{"formula": "rocksalt sodium bromide", "case": "uniaxial strain ∥ [001]: +3%, transverse dimensions constant", "xc": "SevenNet-0 (machine-learned potential)", "remark": "without LO-TO splitting", "highest zone-center phonon frequency [cm-1]": 121, "expt.": "NaBr (Fm-3m): highest zone-centre phonon = 135 cm⁻¹ (film, far-infrared transmission)"}
{"formula": "cubic IrSn2", "sg": "Fm-3m", "xc": "CHGNet 0.3.0 (machine-learned potential)", "longitudinal speed of sound in a polycrystal [km/s]": 3.298, "transverse speed of sound in a polycrystal [km/s]": 0.669, "elastic Debye temperature [K]": 81.28}
{"formula": "germanium monosulfide (GeS)", "case": "two-dimensional (2D) nanosheet", "xc": "PBE", "mean distance to the nearest neighbour [Å]": 2.423, "height between the outermost atoms [Å]": 2.566, "lattice constant a [Å]": 3.639, "mean distance from the S site to its 3 nearest neighbours [Å]": 2.449}
{"formula": "TaAl", "sg": "P-6m2", "xc": "PBEsol", "lowest optical phonon at the zone centre (negative if imaginary) [cm⁻¹]": 173.6}